{"compound": "orthorhombic ZrGeO₄ (zirconium orthogermanate)", "space_group": "Cmmm", "method": "DFT (r2SCAN)", "hole mass (harmonic mean over directions) [m_e]": 1.709, "shear modulus (Hill average) [GPa]": 113.0, "Young's modulus (Hill average) [GPa]": 290.9, "Poisson's ratio (Hill average)": 0.287, "longitudinal speed of sound in a polycrystal [km/s]": 8.179}
{"compound": "cubic ErNiSb", "space_group": "F4̄3m", "system": "using the ErNiBi cell parameters", "method": "PET-OMat-S (machine-learned potential)", "longitudinal speed of sound in a polycrystal [km/s]": 4.024, "transverse speed of sound in a polycrystal [km/s]": 2.457, "elastic Debye temperature [K]": 287.0}
{"compound": "orthorhombic SiCoGe", "space_group": "Pnma", "method": "DFT (r2SCAN)", "energy of formation [eV per atom]": 0.02}
{"compound": "monoclinic Mn₅B₂", "space_group": "C2/c", "system": "+1% [010] uniaxial strain", "method": "HSE12s", "remark": "doubtful: the result may owe much to the strain of another method's geometry", "net moment [μB per atom]": 2.32}
{"compound": "orthorhombic Zn₂CdSe₃", "space_group": "Cmc2₁", "method": "HSE06@PBE", "calculated smallest direct gap [eV]": 1.964}
{"compound": "Bi2MoO6", "space_group": "Aea2", "method": "DFT-PBEsol", "volume [Å³ per atom]": 13.8, "measured": "Bi2MoO6 (Pca21): volume = 13.62 Å³/atom (diffraction)"}
{"compound": "triclinic Y₄LaIn₃O₁₂", "space_group": "P1̄", "method": "MACE-MPA-0 (machine-learned potential)", "energy of formation [eV per atom]": -2.86}
{"compound": "trigonal Rb₂NaMnH₆", "space_group": "P3̄m1", "method": "SevenNet-0 (machine-learned potential)", "energy of formation [eV per atom]": -0.18}
{"compound": "tetragonal GdO₂", "space_group": "P4₂/mnm", "method": "DFT-PBEsol", "volume [Å³ per atom]": 15.2}
{"compound": "hexagonal TaRu₂", "space_group": "P6₄22", "system": "pressure: 6 GPa", "method": "DFT-PBEsol", "volume [Å³ per atom]": 14.7}
{"compound": "tetragonal DyMnSb₂", "space_group": "P4/nmm", "method": "DFT (r2SCAN)", "density of states within about 0.2 eV of the Fermi level [states/eV per atom]": 1.204, "spin polarisation near the Fermi level [%]": -49.44, "largest spin moment on one atom [μB]": 4.578}
{"compound": "orthorhombic TiGeO₄", "space_group": "Cmmm", "system": "using the SnGeO₄ cell parameters", "method": "rigid-ion Morse (force field)", "shear modulus (Hill average) [GPa]": 110.7, "Young's modulus (Hill average) [GPa]": 275.1, "Poisson's ratio (Hill average)": 0.243, "longitudinal speed of sound in a polycrystal [km/s]": 8.241, "transverse speed of sound in a polycrystal [km/s]": 4.801, "elastic Debye temperature [K]": 721.0}